Computed values

- Lu2W3O12 (space group Pbcn): r²SCAN density 5.29 g/cm³, energy above competing phases -5 meV/atom, cohesive energy 6.75 eV/atom
- CrBaS<sub>2</sub> (space group P4/nmm, tetragonal): HSE calculated least direct gap 1.10 eV
- SnCuSc (space group P6<sub>3</sub>mc, hexagonal): r²SCAN formation energy -0.59 eV/atom
- SnKF<sub>3</sub> (space group R3c, rhombohedral): r²SCAN volume 19.7 Å³/atom [experiment: SnKF3 (P-1): volume = 19.00 Å³/atom (293 K, diffraction)]
- NbAlPbSrO<sub>6</sub> (space group F-43m, cubic): r²SCAN volume 11.9 Å³/atom
- TaNbC2 (space group R3m): r²SCAN formation energy -0.61 eV/atom
- NaAsF<sub>6</sub> (space group P312, trigonal): r²SCAN calculated band gap 6.62 eV
- Li2ZnAl (space group F-43m): r²SCAN+rVV10 calculated band gap 0.00 eV
- Nb<sub>2</sub>LaRbO<sub>7</sub> (space group Ima2, orthorhombic), element: Rb: a learned potential, harmonic, on a structure that the potential relaxed and DFT didn't lowest optical phonon at Γ (negative if imaginary) by a learned potential 14 cm⁻¹, highest phonon at Γ without the LO shift by a learned potential 950 cm⁻¹, lowest phonon among the waves that double the cell (negative if imaginary) by a learned potential 13 cm⁻¹, most imaginary phonon (negative, or 0 if there is none) by a learned potential 0 cm⁻¹, top of the phonon spectrum by a learned potential 952 cm⁻¹, mean phonon frequency by a learned potential 329 cm⁻¹ [experiment: Nb2LaRbO7 (P4/mmm): highest zone-centre phonon = 930 cm⁻¹ (powder, Raman)]
- SnRu<sub>2</sub>Sc (space group Fm-3m, cubic): r²SCAN volume 16.3 Å³/atom
- CsZnSiTe3 (space group C2/m): GGA-PBEsol volume 33.4 Å³/atom
- Pb<sub>3</sub>O<sub>2</sub>Br<sub>2</sub> (space group Pnma, orthorhombic): r²SCAN+rVV10 magnetic moment 0.00 μB/atom